formula	symmetry	system	functional	remark	result	experiment
Ag2Al3	No. 164	-	r2SCAN meta-GGA	-	density of states within about 0.2 eV of the Fermi energy 0.262 states/eV per atom	-
TaPt	No. 63	+1.5% biaxial strain in the (010) plane	PET-OMAD-S (machine-learned potential)	-	strain-induced change in total energy 8.333 meV atom⁻¹; average in-plane normal stress (+ tensile, − compressive) 5.444 GPa	-
BaPtSn2	R-3m	-	GGA-PBEsol	-	mean ρ0 × λ over crystal directions 19.89 10⁻¹⁶ Ω m²; ρλ perpendicular to the c-axis 16.27 10⁻¹⁶ Ω m²; c-axis resistivity–mean free path product 35.87 10⁻¹⁶ Ω m²; Poisson's ratio from the Hill-averaged bulk and shear moduli 0.297; polycrystalline longitudinal sound velocity 3.396 km/s; polycrystalline shear wave velocity 1.826 km/s	-
Pb4SnTe5	No. 139	-	MACE-MPA-0 (machine-learned potential)	without LO-TO splitting	highest-frequency Γ mode without LO–TO splitting 130 cm-1	-
TlCdInI2Br4	C2	-	GGA-PBEsol	-	volume per atom 35.7 Å³/atom	-
GaAlO3	No. 161	-	r2SCAN meta-GGA	-	calculated density 5.316 g cm⁻³; average nearest-neighbour interatomic distance 1.879 angstrom; a 4.873 angstrom; c 13.19 angstrom; Ga-site bond length averaged over the 6 nearest neighbours 1.996 angstrom	-
MgPt2In	No. 63	-	r²SCAN+D3(BJ)+SOC	-	density of states within about 0.2 eV of the Fermi energy 0.245 states/eV per atom	-
TiV3C2N2	No. 139	on the lattice of TiNb3C2N2	HSE06 hybrid DFT	-	density of states within about 0.2 eV of the Fermi energy 0.608 states/eV per atom	-
AuZrPO5	No. 15	-	DFT-LDA	doubtful	mh* (harmonic average over directions) 2.977 m_0	-
Ba2PtSe	No. 166	-	GGA-PBEsol	-	minimum optical phonon frequency ω_min at the Γ point (imaginary modes negative) 64.56 cm-1; one-third of the trace of the high-frequency dielectric tensor 7.940; polarization-averaged long-wavelength refractive index 2.818	-
orthorhombic MgSiN2	Pna21	+2.4% uniaxial strain along [100], other dimensions held	M05	-	theoretical Eg^dir 7.091 eV	MgSiN2 (Pna21): smallest direct gap 6.35 eV (film, optical transmittance)
SrSbS2Cl	No. 12	-	r2SCAN meta-GGA	-	Sb-site bond length averaged over the 5 nearest neighbours 2.762 angstrom	-
AgLi2LaP2	No. 164	-1.5% uniaxial strain along [0001]	PET-MAD-S 1.6 (machine-learned potential)	-	strain-induced change in total energy 1.320 meV atom⁻¹; stress along the uniaxial loading direction (positive for tension) -1.600 GPa	-
MgGa2Se4	No. 111	-	rMGGAC	doubtful: the run may have ended in a false, metastable or unconverged electronic or spin state	electron effective mass 0.24 m_0	-
Li2CaMgBr5Cl	P1	-	optB88-vdW	-	mh* (harmonic average over directions) 1.200 m_0	-
NiCoSe2	R-3m	-	GGA-PBEsol	-	formation energy from the elements -0.01 eV/atom	-